Simulation summary

[HSE06] CdSnO3 (No. 148), same cell size and shape as CoSnO3: theoretical E_g (direct) = 3.567 eV [experimental value: unstrained CdSnO3 (ilmenite, R-3): band gap 3.07 eV]
[SCAN] rhombohedral LaAlO3 (R-3c): theoretical E_g (direct) = 4.611 eV [experimental value: band gap 5.6 eV (single crystal, optical measurement)]
[RPBE] 3C-SiC (No. 216): theoretical E_g (direct) = 4.777 eV [experimental value: smallest direct gap 6.0 eV (3C, 298 K)]
[HSE06@PBE] InGaO3 (No. 12): theoretical E_g (direct) = 3.030 eV [experimental value: band gap 3.3 eV (β-Ga2O3 type, approximate)]
[GW (G₀W₀@PBEsol)] wurtzite SnC: theoretical E_g (direct) = 1.568 eV
[PBE] PbGeCSe (No. 160), under an applied pressure of 2 GPa: theoretical E_g (direct) = 0.558 eV
[PBE+D3(BJ)] α-Bi2Se3: theoretical E_g (direct) = 0.155 eV [experimental value: band gap 0.3 eV (quintuple-layer structure, ARPES)]
[PBE0] BaTe2 (No. 140), ε_biax = +2% in the (001) plane, all other strains zero: theoretical E_g (direct) = 2.675 eV
[GW (G₀W₀@PBE)] cubic SrTiO3 (No. 221), under an applied pressure of 10 GPa: theoretical E_g (direct) = 3.777 eV [experimental value: SrTiO3 (cubic perovskite, Pm-3m) at ambient pressure: smallest direct gap 3.75 eV]
[r2SCAN] InScAl2N4 (No. 8), same cell size and shape as InGaAl2N4: theoretical E_g (direct) = 3.151 eV
[HSEsol] Ti3SnSe8, nanosheet, biaxial in-plane strain ε = +1% (remark: doubtful: the run may have ended in a false, metastable or unconverged electronic or spin state): theoretical E_g (direct) = 0.201 eV
[HSE06] wurtzite InP: theoretical E_g (direct) = 1.283 eV [experimental value: InP (P63mc): band gap 1.42 eV (nanostructure, 300 K, photoluminescence)]
[HSE06] TiOF2 (No. 123), under an applied pressure of 3 GPa: theoretical E_g (direct) = 3.958 eV
[GFN1-xTB (tight binding)] GeSi3 (No. 156): theoretical E_g (direct) = 0.731 eV
[GLLB-SC] ZnTe (No. 186), under an applied pressure of 4 GPa: theoretical E_g (direct) = 2.541 eV [experimental value: ZnTe (zincblende, F-43m) at ambient pressure: band gap 2.28 eV (300 K)]
[HSE06] CeOTe (No. 216): theoretical E_g (direct) = 1.614 eV